Calculated properties

Within PET-OMAD-S (machine-learned potential), InBSb2 [P-4m2] (-1% biaxial strain in the (001) plane) is found to have a softest optical mode frequency at q = 0 (negative if unstable) of 65.08 cm-1. wurtzite SiGe (uniaxial strain ∥ [11-20]: -4.5%) was studied in GFN1-xTB (tight binding), where its softest optical mode frequency at q = 0 (negative if unstable) equals 59.70 cm-1. Within PET-OMat-S (machine-learned potential), RhCo6Ni [Pm] is found to have a softest optical mode frequency at q = 0 (negative if unstable) of 88.11 cm-1. dhcp Cu (uniaxial strain ∥ [11-20]: +0.5%) was studied in GFN1-xTB (tight binding), where its softest optical mode frequency at q = 0 (negative if unstable) equals 47.95 cm-1. A two-dimensional crystal of Ga2SeS was studied in MACE-MPA-0 (machine-learned potential), where its softest optical mode frequency at q = 0 (negative if unstable) equals 65.19 cm-1. Experimentally, unstrained WS2 (3R, R3m) has an electronic permittivity of 19 (in the basal plane, 298 K, derived from reflectance at 0.83 um). Experimentally, unstrained WS2 (layered, uniaxial, P63/mmc) has a refractive index of 2.44 (at 1550 nm, along c, spectroscopic ellipsometry). WS2 [P63/mmc] ((0001) plane strained biaxially by -1%) was studied in PBE+D3(BJ), where its softest optical mode frequency at q = 0 (negative if unstable) equals 30.65 cm-1, its average electronic part of the relative permittivity equals 11.54 and its long-wavelength index of refraction (isotropic average) equals 3.397. Within PBE, HfSi [Cmmm] is found to have a softest optical mode frequency at q = 0 (negative if unstable) of 88.57 cm-1. Within PET-OMat-S (machine-learned potential), Ti2TaNi2Al11 [P4mm] is found to have a softest optical mode frequency at q = 0 (negative if unstable) of 64.48 cm-1. Within PET-OMAD-S (machine-learned potential), a two-dimensional crystal of WTeSe is found to have a softest optical mode frequency at q = 0 (negative if unstable) of 84.16 cm-1. Within MEAM (force field), B2 CuPd ((001) plane strained biaxially by -2%) is found to have a softest optical mode frequency at q = 0 (negative if unstable) of 170.7 cm-1. Within MACE-MPA-0 (machine-learned potential), Mg2Co3Cu3C2 [P-4m2] is found to have a softest optical mode frequency at q = 0 (negative if unstable) of 64.62 cm-1. CoFePdNi5 [P4/mmm] was studied in MACE-MPA-0 (machine-learned potential), where its softest optical mode frequency at q = 0 (negative if unstable) equals 134.3 cm-1.